First-principles data

half-Heusler DyNiSb / r²SCAN+D3 / formation energy from the elements -1.03 eV per atom
alpha-quartz GeO₂ (#152) / optB86b-vdW / formation energy from the elements -1.71 eV per atom; vs experimental value: formation enthalpy = -131.7 kcal/mol (quartz type)
TiBr2 (P-3m1) / PBE / formation energy from the elements -1.09 eV per atom; vs experimental value: formation enthalpy = -95 kcal/mol (298 K)
AsI₃ (#148) / HSE06 / formation energy from the elements -0.22 eV per atom; vs experimental value: formation enthalpy = -58.2 kJ/mol (D0_5, trigonal, 298 K)
TbInO₃ (#185) / r²SCAN0 / formation energy from the elements -2.89 eV per atom
Tl₆SI₄ (#128) / BLYP (remark: it relaxed far from the starting structure) / formation energy from the elements -0.69 eV per atom; vs experimental value: formation enthalpy = -595.1 kJ/mol (298 K, EMF)
Cu3Au-type HfRh₃ / r²SCANh / formation energy from the elements -0.87 eV per atom
C14 YOs₂ (#194), geometry optimized with r2SCAN / RPA / formation energy from the elements -0.30 eV per atom; vs experimental value: formation enthalpy = -74.4 kJ/mol (powder, direct synthesis calorimetry at 1473 K)
CrB-type PrNi / BEEF-vdW / formation energy from the elements -0.33 eV per atom; vs experimental value: formation enthalpy = -56.19 kJ/mol (powder, high-temperature direct synthesis calorimetry)
antifluorite Rb₂O (#225) / PBEsol / formation energy from the elements -0.97 eV per atom; vs experimental value: formation enthalpy = -78.9 kcal/mol (marked doubtful in source)
Ca4GdO(BO3)3 (Cm) / r²SCAN0 / formation energy from the elements -3.25 eV per atom
NbMn₂ (#194) / r2SCAN / formation energy from the elements -0.05 eV per atom; vs experimental value: formation enthalpy = -45.04 kJ/mol (C14 Laves, MgZn2-type, 298 K, drop isoperibolic calorimetry in Ni bath)
Ba3NiSb2O9 (P63mc) / revPBE / formation energy from the elements -1.78 eV per atom
Lu5Ge3 (P63/mcm) / HSE06 / formation energy from the elements -0.85 eV per atom; vs experimental value: formation enthalpy = -744.8 kJ/mol, or -0.9649 eV/atom (298.15 K)
UAl₃ (#221) / HSE06, corrected for spin-orbit coupling / formation energy from the elements -0.48 eV per atom; vs experimental value: formation enthalpy = -105 kJ/mol (give or take 0.024, at 293 K, by solution calorimetry)
rhombohedral Bi2Te3 (R-3m) / PBEsol / formation energy from the elements -0.21 eV per atom; vs experimental value: formation enthalpy = -78.24 kJ/mol, or -0.1622 eV/atom (298 K)
Y₃Sc₂Al₃O₁₂ (#230) / PBE+D3 / formation energy from the elements -3.47 eV per atom
sodalite-type Ca₄Al₆WO₁₆ (#217) / r²SCAN+rVV10 / formation energy from the elements -3.19 eV per atom
Cs₂CdSn₃Se₈ (#19) / r²SCAN+D4 / formation energy from the elements -0.78 eV per atom
Ca5(BO3)3F (Cm) / r²SCAN0 / formation energy from the elements -3.27 eV per atom
B2 TiFe / PET-OMat (a learned potential that was trained on PBE), at its own relaxed structure and not DFT's / formation energy from the elements -0.42 eV per atom; vs experimental value: formation enthalpy = -0.233 eV per atom (at 298 K, by solution calorimetry)
K₂CuGa₃Se₆ (#15) / LAK / formation energy from the elements -0.97 eV per atom
SnP₂S₆ (#146) / optB86b-vdW / formation energy from the elements -0.30 eV per atom
zinc-blende CdTe (F-43m) / B3LYP / formation energy from the elements -0.65 eV per atom; vs experimental value: formation enthalpy = -92.5 kJ/mol (single crystal, 298 K)